DFT results

Calculations on the Mg-Ni-Cd-Zn compound Mg<sub>2</sub>NiCd<sub>2</sub>Zn in F222 (+1% uniaxial deformation along [100]) with PET-OMat-S (machine-learned potential) yield a volume per atom of 18 Å³/atom.
Calculations on Cs<sub>2</sub>TlVF<sub>6</sub> (cesium thallium vanadium fluoride) in R-3m with PBE+U yield a volume per atom of 21 Å³/atom. In the lab, Cs2TlVF6 (Fm-3m) shows a volume of 19.68 Å³/atom (diffraction).
With CHGNet 0.3.0 (machine-learned potential), we obtain for lacunar spinel GaV<sub>4</sub>S<sub>8</sub> in F-43m (+1.2% uniaxial deformation along [001]) a volume per atom of 18 Å³/atom. Measurements on unstrained GaV4S8 (F-43m) find a volume of 17.34 Å³/atom (diffraction).
With SevenNet-0 (machine-learned potential), we obtain for a free-standing 2D crystal of MoSSe (+1% in-plane biaxial strain) a lowest optical-branch frequency at the BZ center (negative for an imaginary mode) of 149.4 1/cm.
With r2SCAN, we obtain for Cu<sub>2</sub>ScAlO<sub>4</sub> (copper scandium aluminum oxide) in C2/m (with the lattice vectors of Cu<sub>2</sub>InAlO<sub>4</sub>) an average distance from each atom to its closest neighbor of 1.904 Å and a mean bond length between the Sc site and its 6 nearest neighbours of 2.124 Å.
With PBE+rVV10L, we obtain for GaInSe<sub>2</sub>Te in R3m (at 1 GPa) a density of states N(E) averaged over approximately E<sub>F</sub> ± 0.2 eV of 0.265 states/eV per atom.
Calculations on AgLiTa<sub>2</sub>O<sub>6</sub> (silver lithium tantalum oxide) in Cmmm with LDA yield an average electron effective mass of 0.41 m₀.
Calculations on CO2 in P6422 with PET-OMAD-S (machine-learned potential) yield a volume per atom of 8 Å³/atom. In the lab, CO2 (Pa-3) shows a volume of 14.82 Å³/atom (150 K, diffraction).
With PBE, we obtain for Sr<sub>2</sub>CaTi<sub>3</sub>O<sub>9</sub> (strontium calcium titanium oxide) in Cmmm a computed energy gap of 1.9 eV.
With PET-MAD-S 1.6 (machine-learned potential), we obtain for cubic SrTiO3 in Pm-3m (+1% uniaxial strain along [110]) a lowest optical-branch frequency at the BZ center (negative for an imaginary mode) of -108.8 1/cm.
With r2SCAN, we obtain for the Au-In-Sn compound AuInSn in Amm2 (+1% uniaxial deformation along [001]) an a-axis lattice constant of 4.691 Å, a unit cell dimension b of 9.269 Å, a lattice parameter c of 13.53 Å, a theoretical density of 9.723 g/cm^3, an average distance from each atom to its closest neighbor of 2.855 Å and a shortest Au–neighbor distance in the first coordination shell of 2.841 Å.
With BLYP, we obtain for HfZr<sub>2</sub>CrN<sub>4</sub> (hafnium zirconium chromium nitride) in P4mm (remark: not the ground state; doubtful: it includes the strain energy of another functional's geometry) a ΔH<sub>f</sub> of -1.4 eV atom⁻¹.
Calculations on CsRbSnI<sub>6</sub> (cesium rubidium tin iodide) in F-43m with HSE03 yield a computed smallest direct gap of 0.495 eV.
Calculations on ordered In<sub>0.5</sub>Ga<sub>0.5</sub>N in Pmc2<sub>1</sub> with PBEsol yield an a-axis lattice constant of 3.339 Å, a unit cell dimension b of 5.844 Å, a lattice parameter c of 5.450 Å, a theoretical density of 6.638 g/cm^3 and an average distance from each atom to its closest neighbor of 1.998 Å.
With r2SCAN, we obtain for Sr<sub>3</sub>Bi<sub>2</sub>O<sub>8</sub> (strontium bismuth oxide) in R-3m (with the lattice vectors of Sr<sub>3</sub>V<sub>2</sub>O<sub>8</sub>) an average electron effective mass of 0.29 m₀.
With PBE, we obtain for MnFeTi<sub>4</sub>O<sub>8</sub> (manganese iron titanium oxide) in F-43m a density of states N(E) averaged over approximately E<sub>F</sub> ± 0.4 eV of 0.602 states/eV per atom, a spin polarisation near the Fermi level of -50.72 % and a highest spin magnetic moment among all atomic sites of 3.995 Bohr magnetons.
With GLLB-SC, we obtain for ordered WS<sub>1.75</sub>Se<sub>0.25</sub> in P3m1 (biaxial ε<sub>∥</sub> = +1%, (0001) plane) a hole conductivity effective mass (directional harmonic mean) of 0.786 m₀.
Calculations on ordered Cs<sub>0.5</sub>Rb<sub>0.5</sub>Fe<sub>2</sub>As<sub>2</sub> in Cmmm with LDA yield a total DOS at the Fermi energy of 0.948 states/eV per atom, a spin polarisation near the Fermi level of -73.90 % and a highest spin magnetic moment among all atomic sites of 1.008 Bohr magnetons.
Calculations on Ti5NbN6 in C2/m (+1.5% biaxial strain in the (001) plane) with PBEsol yield a maximum first-shell bond length around niobium of 2.190 Å and an ε<sub>⊥</sub> (normal to the (001) plane) of -0.873 %.
With LDA, we obtain for NbSnS<sub>2</sub>Se<sub>2</sub> in P3m1 (at 4 GPa) a density of states N(E) averaged over approximately E<sub>F</sub> ± 0.2 eV of 0.477 states/eV per atom.
With PBE+D3(BJ), we obtain for MoReS2Se2 in Pm (-2.4% biaxial strain in the (001) plane) a maximum first-shell bond length around selenium of 2.568 Å and an ε<sub>⊥</sub> (normal to the (001) plane) of 1.298 %.
Calculations on ordered Ge<sub>0.4</sub>Si<sub>0.6</sub> in C2/m with PBE (remark: doubtful) yield an average electron effective mass of 0.28 m₀.
Calculations on AlB2-type ZrB<sub>2</sub> with PBEsol yield a volume per atom of 10 Å³/atom. When it is measured, the volume is 10.18 Å³/atom (diffraction).
With PBE+D3(BJ), we obtain for Ga<sub>2</sub>PBr in R3m a bulk modulus of 27 GPa.
With optB88-vdW, we obtain for ZrMoN<sub>2</sub> (zirconium molybdenum nitride) in R-3m a ΔH<sub>f</sub> of -1.4 eV atom⁻¹.
With SevenNet-l3i5 (machine-learned potential), we obtain for ordered CoGe<sub>0.25</sub>Si<sub>0.75</sub> in P2<sub>1</sub> (+3.6% uniaxial deformation along [010]) a volume per atom of 12 Å³/atom.
Calculations on ordered Ta<sub>0.5</sub>Nb<sub>0.5</sub>Ru<sub>3</sub> in P4/mmm (+1.5% axial strain along [100] at fixed cross-section) with PBEsol yield a density of states N(E) averaged over approximately E<sub>F</sub> ± 0.2 eV of 1.160 states/eV per atom and a stress along the uniaxial loading direction (positive for tension) of 6.199 GPa.
Calculations on AlSc<sub>4</sub>InN<sub>6</sub> (aluminum scandium indium nitride) in C2/m with r2SCAN yield a mean bond length between the Al site and its 6 nearest neighbours of 2.145 Å.
Calculations on rutile TiO2 in P42/mnm (-1% biaxial strain in the (001) plane) with r2SCAN (remark: without LO-TO splitting) yield an ω<sub>max</sub>(Γ) of 831 1/cm. In experiments on unstrained TiO2 (rutile, P42/mnm), the highest zone-centre phonon is 826 cm⁻¹ (single crystal, B2g mode).
With PBEsol, we obtain for GaAl<sub>2</sub>Sb<sub>3</sub> (gallium aluminum antimonide) in Imm2 a lowest optical-branch frequency at the BZ center (negative for an imaginary mode) of 57.63 1/cm.
With LDA, we obtain for ordered YSc<sub>0.5</sub>Ga<sub>0.5</sub>N<sub>2</sub> in P4mm a computed smallest direct gap of 0.186 eV.
With PBE+D3(BJ), we obtain for SnPtS<sub>4</sub> (tin platinum sulfide) in P3m1 a lowest optical-branch frequency at the BZ center (negative for an imaginary mode) of 29.66 1/cm, an average high-frequency dielectric constant of 10.83 and a long-wavelength refractive index n<sub>∞</sub> averaged over polarisation directions of 3.291.